First-principles data

At the r2SCAN+D4 level, ZnTlAsSe (R3m) shows a density of states within about 0.2 eV of the Fermi level of 0.024 states/eV per atom.
According to WC, CuPdMgGe (F-43m, #216) has a density of states within about 0.2 eV of the Fermi level of 0.278 states/eV per atom and a mean Fermi velocity of 8.900 10⁵ m/s.
At the OFR2 level, NiSi2 (P4/mmm) shows a density of states within about 0.2 eV of the Fermi level of 0.362 states/eV per atom and a mean Fermi velocity of 6.428 10⁵ m/s.
At the PBEsol+D3(BJ) level, CdAg (I41/amd) shows a density of states within about 0.2 eV of the Fermi level of 0.265 states/eV per atom.
According to r²SCAN, Ga2IrLi (Fm-3m, #225) has a density of states within about 0.2 eV of the Fermi level of 0.355 states/eV per atom, a mean Fermi velocity of 8.731 10⁵ m/s, a Drude plasma energy (mean over directions) of 7.530 eV and a resistivity times mean free path, ρλ (mean over directions) of 8.297 10⁻¹⁶ Ω m².
At the PBEsol level, CaYPd4Al2 (P-6m2) shows a density of states within about 0.2 eV of the Fermi level of 0.501 states/eV per atom, a shear modulus (Hill average) of 36.08 GPa, a Young's modulus (Hill average) of 94.94 GPa, an elastic constant C11 of 158.2 GPa, an elastic constant C12 of 87.34 GPa and an elastic constant C13 of 53.57 GPa.
At the HSE06 level, CuNi2PdSc4 (R-3m, #166) (biaxially strained by +1% in the (10-10) plane) shows a density of states within about 0.2 eV of the Fermi level of 0.472 states/eV per atom, an energy relative to the unstrained cell of 1.825 meV/atom and a mean in-plane stress, positive in tension of 1.687 GPa.
According to HSE06, L12-ordered CoNi3 (biaxially strained by +2.4% in the (001) plane) (remark: doubtful: the cells may be in different spin or electronic states, so their differences needn't come from the stated change) has a density of states within about 0.2 eV of the Fermi level of 0.334 states/eV per atom, a spin polarisation near the Fermi level of -40.04 %, a largest spin moment on one atom of 2.329 μB, an energy relative to the unstrained cell of 45.70 meV/atom and a mean in-plane stress, positive in tension of -0.661 GPa. In experiments on unstrained CoNi3 (alloy, Fm-3m), the ordered moment is 1.9 μB (for Co, neutron diffuse scattering).
According to WC, NiRh2Ti (P4/mmm, #123) has a density of states within about 0.2 eV of the Fermi level of 0.923 states/eV per atom and a mean Fermi velocity of 3.347 10⁵ m/s.
At the PBEsol level, Cu2ScY (P4/mmm, #123) shows a density of states within about 0.2 eV of the Fermi level of 0.658 states/eV per atom, a mean Fermi velocity of 4.384 10⁵ m/s, a shear modulus (Hill average) of 36.25 GPa, a Young's modulus (Hill average) of 95.39 GPa, an elastic constant C11 of 119.7 GPa and an elastic constant C12 of 69.16 GPa.
At the rev-vdW-DF2 level, Zn3Ni3Si (R-3m, #166) (with the lattice vectors of Ni3Zn3Ga) (remark: doubtful) shows a density of states within about 0.2 eV of the Fermi level of 0.513 states/eV per atom.
According to LDA, TiOs2Pb (Fm-3m) has a density of states within about 0.2 eV of the Fermi level of 0.184 states/eV per atom and a mean Fermi velocity of 2.349 10⁵ m/s.
At the WC level, ZnPdPtSc (I-4m2, #119) shows a density of states within about 0.2 eV of the Fermi level of 0.366 states/eV per atom and a mean Fermi velocity of 5.841 10⁵ m/s.
According to optB88-vdW, Al3MgBa (I-4m2, #119) has a density of states within about 0.2 eV of the Fermi level of 0.360 states/eV per atom, a shear modulus (Hill average) of 33.74 GPa, a Young's modulus (Hill average) of 80.75 GPa, an elastic constant C11 of 77.13 GPa, an elastic constant C12 of 24.01 GPa and an elastic constant C13 of 28.69 GPa.
According to LDA, ordered PbGe0.25Sn0.75 (Cmm2, #35) has a density of states within about 0.2 eV of the Fermi level of 0.185 states/eV per atom.
At the r²SCAN level, Ti4Co3Cu (Pmmm) (+3% shear strain between [100] and [010]) (remark: doubtful) shows a density of states within about 0.2 eV of the Fermi level of 0.606 states/eV per atom, a spin polarisation near the Fermi level of 43.77 %, a largest spin moment on one atom of 1.465 μB, an energy relative to the unstrained cell of 3.438 meV/atom and a shear stress of 2.712 GPa.
According to HSE06, MoCu2Ag (P4/mmm) has a density of states within about 0.2 eV of the Fermi level of 0.353 states/eV per atom and a mean Fermi velocity of 5.916 10⁵ m/s.
At the mBEEF level, delta-tungsten mononitride shows a density of states within about 0.2 eV of the Fermi level of 0.476 states/eV per atom and a mean Fermi velocity of 7.585 10⁵ m/s.
At the BEEF-vdW level, Rh3PtAl4 (P4/mmm) shows a density of states within about 0.2 eV of the Fermi level of 0.460 states/eV per atom.
At the r²SCAN level, Li2HfP2 (P-3m1) shows a density of states within about 0.2 eV of the Fermi level of 0.040 states/eV per atom.
According to TPSS, Cu2Mg3Sr (P6/mmm, #191) (with the lattice vectors of SrMg3Ag2) has a density of states within about 0.2 eV of the Fermi level of 0.527 states/eV per atom.
At the r2SCAN+SOC level, Pt5GaP (P4/mmm) (-4.5% uniaxial strain along [110], other dimensions held) shows a density of states within about 0.2 eV of the Fermi level of 0.176 states/eV per atom, an energy relative to the unstrained cell of 45.62 meV/atom and a uniaxial stress, positive in tension of -23.55 GPa.
At the BEEF-vdW level, Ta2W4Mo (R-3m) (+1.6% uniaxial strain along [0001], other dimensions held) shows a density of states within about 0.2 eV of the Fermi level of 0.388 states/eV per atom, an energy relative to the unstrained cell of 4.678 meV/atom and a uniaxial stress, positive in tension of 5.710 GPa.
According to AM05, Ga2Sc (P6/mmm, #191) has a density of states within about 0.2 eV of the Fermi level of 0.381 states/eV per atom and a mean Fermi velocity of 5.701 10⁵ m/s.
According to TM, In2Cu3Ni (P-3m1, #164) has a density of states within about 0.2 eV of the Fermi level of 0.316 states/eV per atom.
At the r²SCAN level, LuPd2Sn (Fm-3m) (+2.25% shear strain between [001] and [110]) shows a density of states within about 0.2 eV of the Fermi level of 0.407 states/eV per atom, a mean Fermi velocity of 6.098 10⁵ m/s, a Drude plasma energy (mean over directions) of 4.938 eV, a resistivity times mean free path, ρλ (mean over directions) of 13.61 10⁻¹⁶ Ω m², an energy relative to the unstrained cell of 1.131 meV/atom and a shear stress of 0.909 GPa.
According to HISS, Ti3Sb (Pm-3m, #221) has a density of states within about 0.2 eV of the Fermi level of 0.789 states/eV per atom and a mean Fermi velocity of 2.891 10⁵ m/s.
At the r²SCAN level, BiMn3I3 (Pm, #6) (with the lattice vectors of Zn3BiI3) shows a density of states within about 0.2 eV of the Fermi level of 0.310 states/eV per atom, a spin polarisation near the Fermi level of -80.35 % and a largest spin moment on one atom of 4.594 μB.
According to WC, IrTiCu6 (P4/mmm) has a density of states within about 0.2 eV of the Fermi level of 0.940 states/eV per atom.
According to PBEsol, NiCr2 (Fmmm, #69) has a density of states within about 0.2 eV of the Fermi level of 0.875 states/eV per atom, a mean Fermi velocity of 3.303 10⁵ m/s, a shear modulus (Hill average) of 94.15 GPa, a Young's modulus (Hill average) of 252.9 GPa, a Poisson's ratio (Hill average) of 0.343 and a longitudinal speed of sound in a polycrystal of 6.892 km/s.
At the TM level, AlRuW (I4mm, #107) shows a density of states within about 0.2 eV of the Fermi level of 0.459 states/eV per atom, a mean Fermi velocity of 4.764 10⁵ m/s, a Drude plasma energy (mean over directions) of 4.683 eV, a Drude plasma energy (in the basal plane) of 4.569 eV, a Drude plasma energy (along c) of 4.904 eV and a resistivity times mean free path, ρλ (mean over directions) of 12.08 10⁻¹⁶ Ω m².
According to MS-B86bl, Sr5Al (R32) (remark: doubtful: the average over energy may be far from the value at the Fermi level itself, and can even change the other way) has a density of states within about 0.2 eV of the Fermi level of 1.171 states/eV per atom.